orthorhombic K₂CuNbS₄ (space group Fddd) by HSEsol -> mean atomic volume 25.8 Å³ per atom [experiment: volume = 26.50 Å³/atom (diffraction)]